Calculated properties

K2CdThS4 (P2/m) was studied in PBEsol, where its computed band gap equals 2.02 eV. Within HSE06, AlCoCuNi (Pmmm) is found to have a computed band gap of 0.00 eV. Within r2SCAN, NbRuMo4 (Cmm2) is found to have a density of states within about 0.2 eV of the Fermi level of 0.710 states/eV per atom, a spin polarisation near the Fermi level of -3.68 % and a largest spin moment on one atom of 1.020 μB. NiAs-type magnesium selenide (-1.5% biaxial strain in the (0001) plane) was studied in MS0, where its energy relative to the unstrained cell equals 4.839 meV/atom and its mean in-plane stress, positive in tension equals -2.485 GPa. CsRb2Au3Bi2 (R-3m) was studied in SevenNet-l3i5 (machine-learned potential), where its volume equals 37.8 Å³/atom. Li4HfS4 (I-42m) was studied in PBEsol+SOC, where its hole mass (harmonic mean over directions) equals 1.492 m_e, its shear modulus (Hill average) equals 13.71 GPa, its Young's modulus (Hill average) equals 35.08 GPa, its elastic constant C11 equals 60.06 GPa and its elastic constant C12 equals 13.84 GPa. TaRu4Al3 (P4/mmm) was studied in PBEsol, where its lowest optical phonon at the zone centre (negative if imaginary) equals 131.5 cm⁻¹, its resistivity from phonons at 300 K (in the basal plane) equals 11.44 μΩ cm, its resistivity from phonons at 300 K (along c) equals 11.48 μΩ cm, its electron-phonon coupling constant λ equals 0.229 and its electrons' mean free path at 300 K equals 11.98 nm. Within rVV10, Ti2GeAsTe2 (P-4m2) (remark: without LO-TO splitting) is found to have a highest zone-center phonon of 279 cm-1. Sr2TiNbO6 (I4/m) was studied in PBEsol, where its formation energy equals -3.12 eV/atom. Within PBEsol, potassium azide (R-3m) is found to have a static dielectric constant of 4.4. As measured, KN3 (I4/mcm) has a static permittivity of 6.9. CaAs2 (P21/m) was studied in MACE-MPA-0 (machine-learned potential), where its lowest optical phonon at the zone centre (negative if imaginary) equals 61.92 cm⁻¹. Within PBEsol, Cu2HfAs2 (P-3m1) (remark: without LO-TO splitting) is found to have a highest zone-center phonon of 239 cm-1. Ni5Al3 (Cmmm) was studied in HSE12s, where its volume equals 11.2 Å³/atom. GeSi6C (P3m1) was studied in LDA, where its density of states within about 0.2 eV of the Fermi level equals 0.096 states/eV per atom. Within PBEsol, germanium disulfide (Fdd2) (-1.6% uniaxial strain along [010]) is found to have a lattice constant a of 11.03 Å, a lattice constant b of 22.19 Å, a lattice constant c of 7.983 Å, a density of 2.788 g/cm³, a mean distance to the nearest neighbour of 2.226 Å and a shortest distance from S to its first shell of neighbours of 2.223 Å. Measurements on GeS2 (Fdd2) find a = 11.66, b = 22.34, c = 6.86 Å (diffraction, on the paper's own axes). Measurements on unstrained GeS2 (orthorhombic, Fdd2) find a density of 2.94 g/cm³ (single crystal). Within PBEsol, CSi3 (P-6m2) is found to have a density of states within about 0.2 eV of the Fermi level of 0.255 states/eV per atom. Within HSE06, ordered CsCd0.5Zn0.5F3 (Fm-3m) is found to have a computed band gap of 5.69 eV. Within SevenNet-l3i5 (machine-learned potential), W3Pt6Co2Cu (Cmmm) is found to have a transverse speed of sound in a polycrystal of 2.310 km/s and an elastic Debye temperature of 316.9 K. Within r2SCAN, Zr2IrCo3 (R-3m) is found to have a volume of 14.2 Å³/atom. Within HSEsol, CsHSe (I4mm) is found to have a computed band gap of 3.41 eV. CaPtCN (P4/nmm) was studied in PBEsol, where its lowest optical phonon at the zone centre (negative if imaginary) equals -104.9 cm⁻¹. SrNiTeO6 (P312) (+1.2% biaxial strain in the (0001) plane) was studied in PBEsol, where its energy relative to the unstrained cell equals 3.071 meV/atom and its mean in-plane stress, positive in tension equals 3.092 GPa. Within r2SCAN, Li2TlAsI6 (R-3) (+2% uniaxial strain along [0001], other dimensions held) is found to have a mean distance to the nearest neighbour of 2.969 Å, a shortest distance from As to its first shell of neighbours of 2.888 Å and a longest distance from As to its first shell of neighbours of 2.888 Å. Within r2SCAN, Ru2PtIn (I4/mmm) (remark: doubtful) is found to have a Drude plasma energy (along c) of 4.237 eV.